VOCl [Pmmn], +2.25% biaxial strain in the (001) plane, other dimensions held
functional: rVV10
net moment: 0.7 μB per atom

MgCd2Zn2O5 [C2/m], -2.25% uniaxial strain along [100], other dimensions held
functional: GGA-PBE
remark: doubtful
hole mass (harmonic mean over directions): 1.245 m_e

HoB2 [P6/mmm], -2% biaxial strain in the (0001) plane
functional: GGA-PBE
strain normal to the (0001) plane: 0.861 %

ordered GeS0.25Se0.75 [Pm, No. 6], +2% (001) biaxial strain, out-of-plane dimension fixed
functional: HSE06@PBE
theoretical smallest direct gap: 1.630 eV

RbLuSeTe [Pmm2, No. 25]
functional: PET-OMat-S (machine-learned potential)
energy of formation: -1.3 eV per atom

manganese monoselenide (MnSe) [F-43m, No. 216], moments aligned ferromagnetically
functional: LDA
net moment: 2.2 μB per atom

PdPtGeSi [Pm, No. 6]
functional: MACE-MPA-0 (machine-learned potential)
shear modulus (Hill average): 51.67 GPa
Young's modulus (Hill average): 138.5 GPa
Poisson's ratio (Hill average): 0.340
longitudinal speed of sound in a polycrystal: 4.488 km/s
transverse speed of sound in a polycrystal: 2.209 km/s
elastic Debye temperature: 294.5 K

LaBiGa2O6 [P-3m1, No. 164]
functional: MACE-MPA-0 (machine-learned potential)
bulk modulus: 137 GPa

Sn2Si5Ge7 [Imm2], Imm2 order with 29% unlike pairs
functional: GGA-PBEsol
volume: 23 Å³ per atom

CoFePt2Ni4 [Pmmm, No. 47]
functional: LDA
energy of formation: -0.1 eV per atom

In7NP3As3 [Imm2, No. 44]
functional: SevenNet-l3i5+D3(BJ) (machine-learned potential)
bulk modulus: 66 GPa

ordered ZrS0.5Se1.5, 2D sheet
functional: GGA-PBE
electron affinity: 5.2 eV

GeTaCSn [P3m1, No. 156], under an applied pressure of 12 GPa
functional: PET-MAD-S 1.6 (machine-learned potential)
volume: 17 Å³ per atom

germanium (Ge) [Ia-3, No. 206]
functional: LDA
lowest optical phonon at the zone centre (negative if imaginary): 74.38 cm⁻¹

In3Al3P2As4 [Cm, No. 8], (010) in-plane biaxial strain of -0.8%
functional: PBEsol+D3
theoretical band gap: 1.2 eV

zinc-blende Si0.5Ge0.5 [F-43m, No. 216], (001) in-plane biaxial strain of +1.5%
functional: GW (G₀W₀@PBE)
theoretical band gap: 0.7 eV
lab value: Si0.5Ge0.5 (alloy, amorphous): optical gap = 1.45 eV (film, hydrogenated a-Si,Ge:H, about 50 at.% Ge, glow discharge, Tauc plot)

Mn2FePtZn4 [Pmmm, No. 47], uniaxially strained by +2% along [100], zero transverse strain
functional: GGA-PBEsol
mean distance to the nearest neighbour: 2.617 Å
shortest distance from Pt to its first shell of neighbours: 2.654 Å
longest distance from Pt to its first shell of neighbours: 2.758 Å

CrFeCoNi [Pmm2, No. 25]
functional: vdW-DF-cx
density of states within about 0.2 eV of the Fermi level: 0.953 states/eV per atom
mean Fermi velocity: 2.791 10⁵ m/s
spin polarisation near the Fermi level: -3.26 %
largest spin moment on one atom: 2.157 μB

LiFeF3 [Cmc21, No. 36]
functional: r²SCAN
net moment: 0.0 μB per atom

rock-salt tantalum(IV) carbide, uniaxially strained by +1.5% along [111], zero transverse strain
functional: GGA-PBE
density of states at the Fermi level: 0.326 states/eV per atom
mean Fermi velocity: 9.467 10⁵ m/s
uniaxial stress, positive in tension: 7.973 GPa

Li2MnCl4 [Fmmm], +3% biaxial strain in the (001) plane
functional: GGA-PBEsol
remark: doubtful
mean electron mass: 9.03 electron masses

Sc2InN3 [Immm, No. 71]
functional: PET-MAD-S 1.6 (machine-learned potential)
remark: without LO-TO splitting
top optical phonon: 557 cm⁻¹

alpha-Si3N4 [P31c], -1% biaxial strain in the (11-20) plane
functional: GFN1-xTB (tight binding)
volume: 11 Å³ per atom
lab value: unstrained Si3N4 (P31c): volume = 10.49 Å³/atom (diffraction)

Ga4TeSeS2 [P3m1, No. 156], (0001) in-plane biaxial strain of +1%
functional: rVV10
strain normal to the (0001) plane: -0.722 %